Calculated properties

TiRh3 [Pm-3m], +3.6% biaxial strain in the (110) plane by HSE12s => mean Fermi velocity ⟨v$_F$⟩ 5.737 10⁵ m/s
Au4Ga3Bi3 [P3m1], +1% biaxial strain in the (0001) plane, other dimensions held by MS-PBEl => DOS within ~0.2 eV of E$_F$ 0.402 states/eV per atom
AlCsS$_2$ [Immm], P = 8 GPa by MACE-MPA-0 (machine-learned potential) => cell volume per atom 24.2 Å3/atom
Ni$_4$Pt$_4$CoFe [P4mm] by DFT-r2SCAN => magnetization M 1.01 μ_B/atom
delta-Al3Ni2 [P-3m1], +4.5% shear strain between [1-100] and [11-20] by HSE12 => theoretical band gap 0.00 eV
C$_4$H$_8$N$_{10}$O$_8$ [P-1], P = 4.5 GPa by TASK (remark: doubtful) => harmonic mean of the directional hole effective masses 3.658 m₀
MnBaSb$_2$ [P4/nmm] by PET-OMat-S (machine-learned potential) => cell volume per atom 30.6 Å3/atom [experiment: MnBaSb2 (I4/mmm): volume = 31.22 Å³/atom (diffraction)]
BiScNa$_2$Se$_2$S$_2$ [P2/m], (001) plane strained biaxially by +1% by DFT-HSE06 => unit cell dimension a 7.028 angstrom, lattice constant b 4.019 angstrom, c-axis length 7.183 angstrom, theoretical density 4.537 g cm⁻³, average nearest-neighbor distance ⟨d$_{NN}$⟩ 2.765 angstrom, minimum first-shell coordination distance d$_{min}$ of Se 2.754 angstrom
SbGaN$_2$ [R-3m] by SevenNet-0 (machine-learned potential) => frequency of the lowest Γ-point optical mode (negative values denote imaginary frequencies) -375.3 cm-1
RuO$_4$ [C2/c], (001) plane strained biaxially by -1% by DD-r²SCANH => theoretical band gap 4.61 eV
GaB3N2As2 [P-6m2] by DFT (LDA) => theoretical band gap 0.00 eV
V$_3$WC$_2$N$_2$ [P-6m2], with the lattice vectors of CrV$_3$C$_2$N$_2$ by PBEsol+DMFT => theoretical band gap 0.00 eV